Calculated properties

monoclinic Cd4MgZnSe5Te (space group Cm) (-3% biaxial strain in the (001) plane, other dimensions held) was studied in r2SCAN0+SOC, where its calculated E_gap equals 2.59 eV. trigonal ordered CdSe0.5Te0.5 (space group P3m1) was studied in WC (remark: doubtful: the gap is so narrow that the bands may be crossed or inverted), where its calculated E_gap equals 0.08 eV. tetragonal MgTi2Pt3 (space group P4/mmm) was studied in LDA, where its calculated E_gap equals 0.00 eV. Within HSE06, monoclinic Li2Ba2ZrSe4S (space group Cm) is found to have a calculated E_gap of 1.54 eV. SrMgSb (space group I4/mmm) was studied in HSE06, where its calculated E_gap equals 0.00 eV. monoclinic Pb2CdSn3Se6 (space group C2/m) was studied in HSE06, where its calculated E_gap equals 0.73 eV. Within HISS, tetragonal AcCuOTe (space group P4/nmm) is found to have a calculated E_gap of 2.58 eV. rhombohedral Na2InBiCl6 (space group R3) was studied in HSE06, where its calculated E_gap equals 3.79 eV. monoclinic HfSnS4 (space group C2/m) was studied in HSE12s, where its calculated E_gap equals 1.06 eV. MgPdNiIn (space group F-43m) was studied in HSEsol, where its calculated E_gap equals 0.00 eV. Within r2SCAN, rhombohedral Pb3Zn2S3Te2 (space group R3m) is found to have a calculated E_gap of 0.19 eV. cubic Cs2S (space group Fm-3m) was studied in revM11, where its calculated E_gap equals 6.06 eV. Within optB88-vdW, hexagonal Ru2Ir (space group P63/mmc) is found to have a calculated E_gap of 0.00 eV. monoclinic W2MoS5Te (space group Cm) was studied in rVV10, where its calculated E_gap equals 0.94 eV. Within PBEsol, orthorhombic CsBeBr3 (space group Cmc21) is found to have a calculated E_gap of 4.56 eV. Within HISS, Sc4Ag4Al3In (space group Imm2) is found to have a calculated E_gap of 0.00 eV. Within HSE06, monoclinic ScTaO4 (space group C2/c) is found to have a calculated E_gap of 5.43 eV. MgZrNi2 (space group Fm-3m) (+1.5% shear strain between [001] and [110]) was studied in r2SCAN+rVV10, where its calculated E_gap equals 0.00 eV. CdZnSSe (space group Cm) was studied in DD-RSH-CAM, where its calculated E_gap equals 2.55 eV. Experimentally, Cd0.5Zn0.5S0.5Se0.5 (wurtzite, P63mc) has a band gap of 2.43 eV (film, 300 K, optical transmission). rhombohedral Al6GaP3As4 (space group R3m) was studied in r2SCAN+SOC, where its calculated E_gap equals 1.44 eV. Within r2SCAN+D3(BJ)-ATM, rhombohedral SrInGaSnO6 (space group R3) (on the lattice of SrAlInSnO6) is found to have a calculated E_gap of 2.56 eV. Within r2SCAN0, monoclinic BiAsSeTe2 (space group P2/m) is found to have a calculated E_gap of 1.32 eV. tetragonal Hf8Rh2AgAu (space group I4/mmm) was studied in r2SCAN-L, where its calculated E_gap equals 0.00 eV. monoclinic AuPO4 (space group C2/c) was studied in HLE16, where its calculated E_gap equals 1.49 eV. Within mBEEF, hexagonal Sn (space group P-62m) is found to have a calculated E_gap of 0.00 eV. Measurements on Sn (Fd-3m) find a band gap of 0 eV (at an unstated temperature). antiperovskite Sr3SnO (space group Pm-3m) (+1.6% uniaxial strain along [001], other dimensions held) was studied in HSE12, where its calculated E_gap equals 0.33 eV. Within r2SCAN, orthorhombic ordered Ba0.5Sr0.5Mg2 (space group Imm2) (on the lattice of BaSrAl4) is found to have a calculated E_gap of 0.00 eV. Within HSE06, monoclinic LaAlSeS (space group Pm) is found to have a calculated E_gap of 1.56 eV. Within PBEsol, cubic ordered Cs0.75K0.25H (space group Pm-3m) is found to have a calculated E_gap of 1.36 eV. In4NAs3 (space group Amm2) (-2.25% biaxial strain in the (001) plane, other dimensions held) was studied in r2SCAN, where its calculated E_gap equals 0.00 eV. Within PBE0, half-Heusler TiIrAs is found to have a calculated E_gap of 2.21 eV. In4AlSb5 (space group R3m) was studied in LDA, where its calculated E_gap equals 0.00 eV.